Computed values

According to r2SCAN+rVV10, W$_2$OF$_8$ in C2/m, monoclinic (ε$_{biax}$ = +2.4% in the (001) plane) has a lattice constant b of 8.897 Å, a c of 6.491 Å, a density of 5.119 g cm⁻³, an average distance from each atom to its closest neighbor of 1.882 Å, a smallest first-neighbour distance of fluorine of 1.833 Å and a first-shell F bond distance (max.) of 2.087 Å. At the GFN1-xTB (tight binding) level, laitakarite (Bi$_4$Se$_3$) (ε$_{biax}$ = +2% in the (0001) plane) shows a lowest optical phonon frequency at Γ (imaginary shown as negative) of 23.91 1/cm. According to hybrid DFT (HSE06), BaRuNiO6 in P312 has a heat of formation of -1.23 eV per atom. At the LAK level, Sn$_2$GePb$_5$ in P3m1, trigonal shows a heat of formation of 0.15 eV per atom. At the DFT (r2SCAN) level, Mg2Ti2Zr in I4/mmm (remark: without LO-TO splitting) shows a highest optical phonon frequency at Γ of 267 1/cm. According to hybrid DFT (HSE06), CuInAl$_3$GaSe$_8$ in R3m, rhombohedral has a heat of formation of -0.79 eV per atom. At the DFT-LDA level, BiSbOS$_2$ in P4/nmm, tetragonal (ε$_{biax}$ = -3% in the (001) plane) shows an E$_{strain}$ of 26.06 meV per atom and a mean in-plane stress σ$_∥$ (positive = tensile) of -7.115 GPa. As measured, unstrained BAs (F-43m) has a volume of 13.63 Å³/atom (diffraction). At the DFT (r2SCAN) level, cubic boron arsenide in F$\bar{4}$3m, cubic (-1% uniaxial deformation along [001]) shows a volume per atom of 13.6 Å³ per atom. At the SevenNet-l3i5 (machine-learned potential) level, SrMgCu2 in R3m shows a Voigt–Reuss–Hill shear modulus of 14.51 GPa, an isotropic Young's modulus in the Voigt–Reuss–Hill (VRH) scheme of 38.24 GPa, a C$_{11}$ of 67.91 GPa, a C$_{12}$ of 29.07 GPa, a C$_{13}$ of 19.47 GPa and a C$_{33}$ of 49.58 GPa. At the PET-OMat-S (machine-learned potential) level, Sn$_3$Pb$_3$S$_2$Se$_4$ in C2, monoclinic shows a volume per atom of 28.1 Å³ per atom. According to DFT (r2SCAN), Ag$_2$TiSe$_3$ in Imm2, orthorhombic has a lowest optical phonon frequency at Γ (imaginary shown as negative) of 30.83 1/cm. According to PET-MAD-S 1.6 (machine-learned potential), LaY$_2$Sn in P4/mmm, tetragonal (remark: without LO-TO splitting) has a highest optical phonon frequency at Γ of 142 1/cm. At the DFT-LDA level, W$_3$NbC$_2$N$_2$ in Pmm2, orthorhombic (remark: doubtful: it includes the strain energy of another functional's geometry) shows a heat of formation of -0.69 eV per atom. According to r2SCAN50, Al$_2$CO (aluminum monoxycarbide) in R$\bar{3}$m, rhombohedral has a calculated VBM–CBM gap of 4.55 eV. In the lab, unstrained Ag (Fm-3m) shows a plasma energy of 9.1 eV (Drude, interband term separate), a plasma energy of 8.9 eV (Drude fit to optical data) and a plasma energy of 9.1 eV (Drude model parameter). At the v2-sregTM level, Ag in Fm-3m (+0.8% uniaxial strain along [111]) shows an electronic density of states near the Fermi level (within about 0.2 eV) of 0.270 states/eV per atom, a Fermi velocity averaged over the Fermi surface of 14.00 10⁵ m/s, an intraband plasma frequency ω$_p$ (isotropic average) of 9.045 eV, a Drude ħω_p (ab-plane component) of 9.059 eV, a Drude ħω_p (c-axis component) of 9.019 eV and a (ρλ)_avg over directions of 8.584 10⁻¹⁶ Ω m². According to QSGW, ZnHfN$_2$ in I$\bar{4}$2d, tetragonal has a calculated direct gap E$_g$,dir of 4.324 eV. According to hybrid DFT (HSE06), Zr4CB3 in P2/m has a volume per atom of 14.1 Å³ per atom. At the DFT (PBEsol) level, ZrPtGe in F$\bar{4}$3m, cubic shows a calculated direct gap E$_g$,dir of 1.872 eV. At the DFT (r2SCAN) level, TlInTeS4 in I-4 shows a density of 4.987 g cm⁻³, an average distance from each atom to its closest neighbor of 2.541 Å, a lattice parameter a of 7.441 Å, a c of 6.917 Å, an In–neighbour distance averaged over the 4 closest atoms of 2.501 Å and a Tl–neighbour distance averaged over the 4 closest atoms of 2.579 Å. At the PET-MAD-S 1.6 (machine-learned potential) level, GeSi$_5$C$_5$Sn in P3m1, trigonal (under 20 GPa) shows a lowest optical phonon frequency at Γ (imaginary shown as negative) of 69.14 1/cm. According to DFT (PBEsol), CrRu$_2$Ga in Fm$\bar{3}$m, cubic (cell parameters taken from CrMn$_2$Ga) has a lowest optical phonon frequency at Γ (imaginary shown as negative) of 270.3 1/cm. In the lab, Sn (I41/amd) shows a volume of 27.06 Å³/atom (298 K, diffraction). At the DFT (r2SCAN) level, hexagonal diamond tin shows a volume per atom of 35.4 Å³ per atom. At the DFT (r2SCAN) level, Ca$_2$Pd$_3$Sn$_2$ in R3m, rhombohedral shows a resistivity ρ at 300 K of 36.6 μΩ-cm. When unstrained CsAuSe3 (C2/c) is measured, the highest zone-centre phonon is 243 cm⁻¹ (powder, far-IR absorption). According to DFT (PBEsol), CsAuSe$_3$ in C2/c, monoclinic (sheared by +1.2% between the [001] and [010] axes) (remark: without LO-TO splitting) has a highest optical phonon frequency at Γ of 236 1/cm.